Simulation summary

monoclinic HfTiSnS6 (space group Cm), sheet, 1 layer thick by rVV10 -> cleavage energy E$_{cl}$ 0.4 J/m^2
Ba4Zn2BiSb3 (space group Cm) by r2SCAN meta-GGA -> mean atomic volume 37 Å³ per atom
Ta$_2$Ba$_3$O$_7$ (space group I4/mmm, No. 139), neutral O monovacancy (site 3 of 3), 24-atom cell by r2SCAN meta-GGA -> average outward relaxation of the first-neighbor shell around the defect -0.073 Å, maximum host-atom displacement 0.139 Å
Ti4Cu3Ag3 (space group Amm2) by PBEsol+DMFT (remark: not the ground state) -> theoretical E$_g$ 0.0 eV
ordered RbCl$_{0.2}$I$_{0.8}$ (space group Immm, No. 71), (010) surface, 10.8 Å film by WC (remark: doubtful: it includes the strain energy of another functional's geometry) -> surface energy 0.1 J/m^2
Heusler GaCu$_2$Sc (space group Fm$\bar{3}$m, No. 225), (110) surface, 4.3 Å film by r2SCAN meta-GGA -> surface energy 1.4 J/m^2
Al$_5$Ni$_3$PtTi (space group P1, No. 1) by HSE06 hybrid DFT -> D(E) averaged from about 0.4 eV below to about 0.4 eV above E$_F$ 0.321 states/eV per atom
Bi$_2$ScSbSe$_6$ (space group Cm, No. 8), sheet, 2 layers by r2SCAN+D3(BJ) -> harmonic mean of the directional hole effective masses 1.028 mₑ
W4Mo2C3 (space group Cm), (010) surface, 18.0 Å film by BEEF-vdW (remark: doubtful: it includes the strain energy of another functional's geometry) -> surface energy 3.2 J/m^2
Ga$_3$MnBa (space group P4/mmm, No. 123), substitutional Zn impurity at the Ga site, 1 in 18 by HSE06 hybrid DFT (remark: doubtful) -> total spin magnetic moment of the cell 0.000 μ_B, highest spin magnetic moment among all atomic sites 3.228 μ_B
Cu3Au-type SnPt$_3$ by rev-vdW-DF2 -> D(E) averaged from about 0.4 eV below to about 0.4 eV above E$_F$ 0.344 states/eV per atom
GdSr$_2$O$_4$ (space group Pbam, No. 55), (100) surface, 6.1 Å film by r2SCAN meta-GGA (remark: doubtful: so small a gap may close between the k-points) -> theoretical E$_g$ 0.0 eV
InZnPtZr, (110) film, about 9 Å thick, with Al for the outermost In by HSE06 hybrid DFT (remark: doubtful: the gap is so narrow that the bands may be crossed or inverted) -> theoretical min. direct gap 0.106 eV
ordered Zr$_{0.5}$Ti$_{0.5}$VMo$_2$N$_4$ (space group C2/m, No. 12) by r2SCAN+SOC (remark: doubtful: it includes the strain energy of another functional's geometry) -> ΔH$_f$ -0.9 eV atom⁻¹
Ti$_2$Te$_3$ (space group C2/m, No. 12), (010) surface, 5.6 Å film by DFT (PBEsol) -> surface energy 0.9 J/m^2
YInO3 (space group Pnma), (100) surface, 5.8 Å film by HSE06 hybrid DFT -> theoretical min. direct gap 3.349 eV
MnMoNbTa (space group P4mm, No. 99) by r2SCAN meta-GGA -> unit cell dimension a 3.140 Å, c-axis lattice parameter 6.281 Å
MnWNb14 (space group P4/mmm) by TASK -> D(E) averaged from about 0.4 eV below to about 0.4 eV above E$_F$ 1.108 states/eV per atom
ZrBaN$_2$, (100) film, about 10 Å thick, with Sr for the outermost Ba by sX-LDA -> electron affinity χ 1.8 eV
Ni$_5$Pt$_3$Fe$_4$ (space group Amm2, No. 38), neutral Fe antisite on the Pt site (next to 6 Fe and 6 Ni), 24-atom cell by r2SCAN+rVV10 -> D(E) averaged from about 0.4 eV below to about 0.4 eV above E$_F$ 0.732 states/eV per atom, degree of spin polarisation around E$_F$ -61.74 %, total spin magnetic moment of the cell 37.38 μ_B, highest spin magnetic moment among all atomic sites 3.281 μ_B
Ti$_5$Ca$_3$SbO$_{12}$ (space group Cm, No. 8), close pair by HSE06 hybrid DFT (remark: doubtful: it includes the strain energy of another functional's geometry) -> pair interaction energy E$_{int}$ (negative values indicate attraction) -1.313 eV
Ru2Cu7Al3 (space group P3m1), neutral Cu vacancy (next to 4 Al, 7 Cu and 3 Ru), 36-atom cell by MS1 -> D(E) averaged from about 0.4 eV below to about 0.4 eV above E$_F$ 0.487 states/eV per atom
Cu$_4$Ni$_3$Co (space group P4mm, No. 99), substitutional Li impurity at the Cu site (site 2 of 3), 1 in 16 by r2SCAN meta-GGA -> unit cell dimension a 3.518 Å, c-axis lattice parameter 7.115 Å, average nearest-neighbor distance at the 12-coordinate dopant site 2.514 Å, relative variation of the volume per atom -0.026 %
AuCrF$_6$ (space group R$\bar{3}$, No. 148), substitutional Cd impurity at the Cr site, 1 in 4 by r2SCAN meta-GGA -> theoretical maximum bandgap in the neighbourhood of the Fermi energy 0.207 eV, theoretical highest occupied to lowest unoccupied eigenvalue gap 0.000 eV
NiPt$_3$RhW (space group Cmcm, No. 63), (110) surface, 8.1 Å film by DFT (PBEsol) -> surface energy 2.6 J/m^2
PdSeO3 (space group C2/m), sheet, 1 layer by optB88-vdW (remark: doubtful: the gap is so narrow that the bands may be crossed or inverted) -> theoretical E$_g$ 0.1 eV [expt.: PdSeO3 (P21/m): optical gap = 2.71 eV (nanostructure, 2 layers, UV-vis absorption)]
HfYP$_2$ (space group R$\bar{3}$m, No. 166), (11$\bar{2}$0) surface, 5.7 Å film by DFT-LDA -> workfunction 4.0 eV
ordered PtI$_{0.75}$Br$_{2.25}$ (space group P1, No. 1) by r2SCANh -> theoretical E$_g$ 1.5 eV
SnTiZrS$_6$ (space group P3m1, No. 156), substitutional Ta impurity at the Ti site, 1 in 4 by r2SCAN+rVV10 -> highest spin magnetic moment among all atomic sites 0.213 μ_B
BiCu$_2$Sc$_2$ (space group P4/mbm, No. 127) by r2SCAN+SOC (remark: doubtful: it includes the strain energy of another functional's geometry) -> ΔH$_f$ -0.4 eV atom⁻¹
CrUC$_2$ (space group Pnma, No. 62), substitutional B impurity at the C site (6-fold site), 1 in 16 by HSE06 hybrid DFT -> D(E) averaged from about 0.4 eV below to about 0.4 eV above E$_F$ 0.489 states/eV per atom
Al$_2$In$_6$N$_5$P$_3$ (space group Cm, No. 8), neutral P monovacancy (site 2 of 3), 32-atom cell by r2SCAN+SOC -> D(E) averaged from about 0.4 eV below to about 0.4 eV above E$_F$ 0.109 states/eV per atom